DFT results

crystal; space group; case; method; result; experiment
tetragonal LiAgO; P-42m, No. 111; palladium-on-lithium substitution, 1 in 8; GGA-PBE; "lattice constant a 4.518 Å; lattice constant c 8.976 Å; mean distance from the doped site to its 2 nearest neighbours 2.038 Å; change in volume per atom 1.760 %"; -
SnGe; Fmmm; -; GGA-PBE; "lattice constant a 5.479 Å; lattice constant b 6.096 Å; lattice constant c 11.49 Å; density 6.622 g/cm³; mean distance to the nearest neighbour 2.727 Å; shortest distance between two atoms 2.600 Å"; -
tetragonal Cs2AgInBr6; I4/mmm, No. 139; iodine-on-bromine substitution, 1 in 18; GGA-PBE; "lattice constant a 7.968 Å; lattice constant c 11.29 Å; mean distance from the doped site to its 2 nearest neighbours 2.911 Å; change in volume per atom 1.727 %"; -
rhombohedral TaNbCN; R3m, No. 160; zirconium-on-niobium substitution, 1 in 7; GGA-PBEsol; "lattice constant a 3.135 Å; lattice constant c 15.40 Å; mean distance from the doped site to its 6 nearest neighbours 2.258 Å; change in volume per atom 0.784 %"; -
orthorhombic Hf2Mo2CN; Cmmm, No. 65; -; GGA-PBEsol; "lattice constant a 6.967 Å; lattice constant b 7.618 Å; lattice constant c 3.109 Å"; -
orthorhombic RbCl; Cmmm, No. 65; under -1.2% of biaxial strain in the (110) plane; GGA-PBEsol; "lattice constant a 5.432 Å; lattice constant b 5.525 Å; lattice constant c 3.841 Å"; -
monoclinic Ta4As3P; C2, No. 5; -; r²SCAN; "lattice constant a 4.829 Å; lattice constant b 11.62 Å; lattice constant c 4.829 Å; β of the conventional cell 90.19 °"; -
CeSi; Pnma; -; GGA-PBE; "lattice constant a 8.180 Å; lattice constant b 3.889 Å; lattice constant c 5.852 Å; density 6.001 g/cm³; mean distance to the nearest neighbour 2.755 Å; shortest distance between two atoms 2.474 Å"; a = 8.301, b = 3.966, c = 5.965 Å (295 K, neutron powder diffraction, on the paper's own axes), density = 5.67 g/cm³ (X-ray density)
Mg5Al3; C2; Cd substituting for Mg (site 3 of 3), 5% Cd; LDA; "lattice constant a 6.038 Å; lattice constant b 8.547 Å; lattice constant c 6.706 Å; mean distance from the doped site to its 12 nearest neighbours 3.004 Å; change in volume per atom -0.284 %"; -
monoclinic MoReS2Te2; Cm, No. 8; -; PBE+D3(BJ); "lattice constant a 13.20 Å; lattice constant b 3.262 Å; lattice constant c 5.608 Å; density 8.272 g/cm³; mean distance to the nearest neighbour 2.483 Å; β of the conventional cell 90.15 °"; -
orthorhombic WMoGe2Si2; Cmmm, No. 65; -; GGA-PBE; "lattice constant a 4.650 Å; lattice constant b 8.079 Å; lattice constant c 4.640 Å; density 9.167 g/cm³; mean distance to the nearest neighbour 2.645 Å; shortest distance between two atoms 2.600 Å"; -
WMoGeSi3; Amm2; Al substituting for Ge, 1 in 6; GGA-PBE; "lattice constant a 4.595 Å; lattice constant b 4.593 Å; lattice constant c 7.985 Å; mean distance from the doped site to its 10 nearest neighbours 2.656 Å; change in volume per atom -0.089 %"; -